rev-vdW-DF2 gives rorisite (CaClF) a ΔEf of -3.4 eV/atom.
DFT-PBE predicts that NiSnF6 (R-3) has a total magnetic moment per atom of 0.0 μB/atom.
DFT (r2SCAN) gives Co2FeS4 (Fd-3m) a mass density of 4.65 g cm⁻³, an E_hull (compound itself excluded from the hull) of 17 meV/atom and an energy of cohesion of 4.23 eV/atom.
DFT (r2SCAN) predicts that Cs2S2O6 (P63mc) has a calculated minimum direct band gap of 6.12 eV.
r2SCAN+U gives La2Ti3O9 (P4/mmm) a ΔEf of -3.6 eV/atom.
the Hubbard-I limit (on PBEsol, with multiplets scaled to measurement) predicts that YbCuGe (P6_3/mmc) has a f-ion valence in the Hubbard-I approximation of 3 and a VB → f electron transfer energy in the Hubbard-I limit of 0.5 eV.
DFT (r2SCAN) gives ThPd2Al3 (P6/mmm) a ΔEf of -0.9 eV/atom.
DFT-PBE gives Lu(CN2)Cl (Cccm) a mass density of 5.13 g cm⁻³ and an energy of cohesion of 5.89 eV/atom.
r2SCANh gives SrCa2Bi2 (P-3m1) a calculated band gap of 1.8 eV.
DFT (r2SCAN) gives Co2SnSe3S (Cm) a maximum magnetic moment on an individual atom of 2.22 Bohr magnetons, a Js of 0.00 T and an energetic preference for ferromagnetism over the lowest-lying alternative ordering of -146 meV per magnetic atom.
r2SCAN+rVV10 gives ZrSnSeS2 (Pnma) a mass density of 4.72 g cm⁻³, an E_hull (compound itself excluded from the hull) of 10 meV/atom and an energy of cohesion of 4.92 eV/atom.
hybrid DFT (HSE06) predicts that TlTaO4 (I4_1/a) has a calculated band gap of 3.2 eV.
r2SCAN+rVV10 predicts that NiTa3Te4 (C2/m) has a ΔEf of -0.3 eV/atom.
r2SCAN+U gives KMn3O6 (P2_1/c) a bulk modulus B0 of 60 GPa.
HSEsol gives CsAgCl3 (I4/mmm) a cell volume per atom of 28 A^3/atom. In experiments on it, the volume is 28.23 Å³/atom (diffraction).
r2SCAN+U gives K2Fe(SO4)F2 (P2_1/m) a ΔEf of -2.2 eV/atom.
a learned potential, which relaxed it where DFT didn't gives LiCo5Ga6 (P6/mmm) a relaxed volume (MLIP only) of 13.34 A^3/atom, a MLIP formation energy of the MLIP-relaxed structure of -0.138 eV/atom and an E_hull (ML potential only, no DFT relaxation) of 198 meV/atom.
DFT (r2SCAN) gives LuYAl2O6 (Pmc2_1) a mass density of 6.84 g cm⁻³ and an energy of cohesion of 6.89 eV/atom.
DD-r2SCANH with spin-orbit coupling predicts that Sr2TiO4 (P2_1/c) has an energy by which the lowest direct gap exceeds the band gap with the DD-r2SCANH functional of 0.04 eV.
DFT (r2SCAN) gives Rb2AgFeF6 (Fm-3m) a mass density of 4.59 g cm⁻³ and an energy of cohesion of 4.00 eV/atom.
r2SCAN+rVV10 gives AcPdSb (F-43m) a ΔEf of -1.1 eV/atom.
the free ion's multiplets gives Eu2BiO4Cl (P4mm) a 300 K effective moment of the f-block ion in the free-ion limit of 3.1 Bohr magnetons.
r2SCAN+rVV10 predicts that NbI2Cl2 (Immm) has a ΔEf of -1.1 eV/atom.
r2SCAN linear response, mean field gives CdFe2Se4 (I-4) (transition: Curie) a linear-response mean-field estimate of the Curie point of 1290 K.